Computed values

Au3Ag5 in P-6m2
functional: GGA-PBEsol
density of states within about 0.4 eV of the Fermi energy: 0.297 states/eV per atom

orthorhombic boron nitride (BN) in Fmm2, isolated sheet, N = 2 layers
functional: LDA
electron affinity χ: 2.06 eV
measured: BN (cubic, F-43m): electron affinity -0.3 eV

monoclinic AgInBr₄ in P2₁/c
functional: r²SCAN
E_form: -0.91 eV/atom

monoclinic Cd₂Zn₄S₃Te₃ in Cm
functional: MACE-MPA-0 (machine-learned potential)
E_form: -0.56 eV/atom

cubic Na₃LiO₂ in Pn3̄m
functional: GGA-PBEsol
mean atomic volume: 12.8 Å³ per atom

cubic zirconium silicate (ZrSiO₄) in F4̄3m, (110) surface, thickness t = 11.7 Å
functional: PW91
electron affinity χ: 4.24 eV

NiCu, thin (112̄0)-oriented layer, ~7 Å thick ({110} of the parent cubic lattice), outermost Cu replaced by Pt
functional: LDA
magnetization M: 0.33 μB/atom

monoclinic WMo₃S₆Se₂ in Cm, neutral vacancy on the Mo sublattice (site 1 of 3), 24-atom supercell
functional: SCAN
computed highest occupied to lowest unoccupied eigenvalue gap: 0.093 eV

cubic silicon nitride, neutral vacancy on the Si sublattice (4-fold site), 28-atom supercell
functional: HSE06@PBE
computed maximum bandgap in the neighbourhood of the Fermi energy: 1.897 eV
computed highest occupied to lowest unoccupied eigenvalue gap: 1.862 eV
measured: undoped Si3N4 (cubic spinel, Fd-3m): band gap 4.8 eV (powder, soft X-ray absorption and emission spectroscopy)

trigonal Al₂CS in P3m1, (112̄0) surface, thickness t = 8.6 Å
functional: GGA-PBE
remark: doubtful: it includes the strain energy of another functional's geometry
surface formation energy: 1.08 J m-2

HfZrRu2Sb2 in R3m
functional: PET-OMAD-S (machine-learned potential)
E_form: -0.56 eV/atom

hexagonal HfTiB₄ in P6/mmm
functional: SCAN
density of states within about 0.4 eV of the Fermi energy: 0.124 states/eV per atom

rhombohedral InAlO₃ in R3c
functional: GGA-PBEsol
lattice parameter along the a axis: 5.153 Å
c-axis lattice parameter: 13.37 Å
mass density: 6.148 g/cm3
average nearest-neighbour interatomic distance: 1.938 Å
min. internuclear distance: 1.898 Å

trigonal B₂NP in P3m1, (112̄0) surface, thickness t = 5.8 Å
functional: GGA-PBE
remark: doubtful: it includes the strain energy of another functional's geometry
surface formation energy: -0.51 J m-2

orthorhombic CaHg in Cmmm, at a (110) biaxial strain of +1%
functional: GGA-PBEsol
density of states within about 0.4 eV of the Fermi energy: 0.606 states/eV per atom

rock salt scandium monosulfide in Fm3̄m, (001) surface, thickness t = 10.3 Å
functional: LDA
remark: doubtful: it includes the strain energy of another functional's geometry
surface formation energy: 0.80 J m-2